DFT results

Calculations on Ti3CoPd2Ge3 (Amm2) with MACE-MPA-0 (machine-learned potential) yield a volume per atom of 15.1 Å³/atom.

Calculations on Fe2Co3PdNi2 (Pmm2) with EAM (force field) (remark: without LO-TO splitting) yield a top zone-centre optical mode of 295 cm⁻¹.

Calculations on rhombohedral ordered MgCuS1.25Se0.75 (R3m) with PBEsol yield a density of electronic states g(E) within roughly 0.4 eV on either side of the Fermi level of 0.561 states/eV per atom.

Calculations on AlB3N4 (Imm2) with r²SCAN+D3(BJ) yield a calculated band-gap energy of 3.29 eV.

With SevenNet-l3i5 (machine-learned potential), we obtain for monoclinic ordered PdNiGe0.5Si1.5 (Pm) a volume per atom of 14.1 Å³/atom.

With r²SCAN, we obtain for cubic Pb2ZrRuO6 (Fm-3m) a ΔH_f of -1.91 eV per atom.

With PBEsol, we obtain for orthorhombic InS (+4.5% shear strain between [100] and [001]) (remark: without LO-TO splitting) a top zone-centre optical mode of 317 cm⁻¹. When unstrained InS (Pnnm) is measured, the highest zone-centre phonon is 317.6 cm⁻¹ (single crystal, 300 K, Raman scattering).

With PBE, we obtain for cubic Li2AgAl (Fm-3m) (remark: without LO-TO splitting) a top zone-centre optical mode of 387 cm⁻¹.

Calculations on RuCo3N (C2) with PBEsol yield a calculated band-gap energy of 0.00 eV.

Calculations on tetragonal HfSiO4 (I41md) with HSE06@PBE yield a calculated smallest direct gap of 5.289 eV.

With PBEsol, we obtain for NiAs-type CrTe (+0.75% shear strain between [11-20] and [0001]) a density of electronic states g(E) within roughly 0.2 eV on either side of the Fermi level of 0.571 states/eV per atom, an average Fermi velocity of 3.738 10⁵ m/s, a spin polarisation near the Fermi level of 41.07 % and a largest local magnetic moment (spin contribution) of 3.667 μ_B. Measurements on unstrained CrTe (NiAs type, P63/mmc) find an ordered moment of 2.45 μB (for Cr).

Calculations on trigonal MgCdZnO3 (P3m1) (-3% biaxial strain in the (0001) plane, other dimensions held) with PBEsol yield a calculated band-gap energy of 1.20 eV.

Calculations on monoclinic Ni3Fe (C2/m) (+1% biaxial strain in the (001) plane) with PBE yield a magnetic moment of 1.15 μB/atom. As measured, unstrained Ni3Fe (Cu3Au type, Pm-3m) has a saturation moment per atom of 1.2 μB (0 K, ordered state).

Calculations on Mg2SSe (P-4m2) with PET-OMat-S+D3(BJ) (machine-learned potential) yield a volume per atom of 24.0 Å³/atom.

With PBE0@PBE, we obtain for SrF2 (Pnma) (+2.4% shear strain between [001] and [010]) a calculated smallest direct gap of 9.888 eV.

With PBEsol, we obtain for orthorhombic ordered Cd0.25Hg0.5Zn0.25S (Amm2) a volume per atom of 23.6 Å³/atom.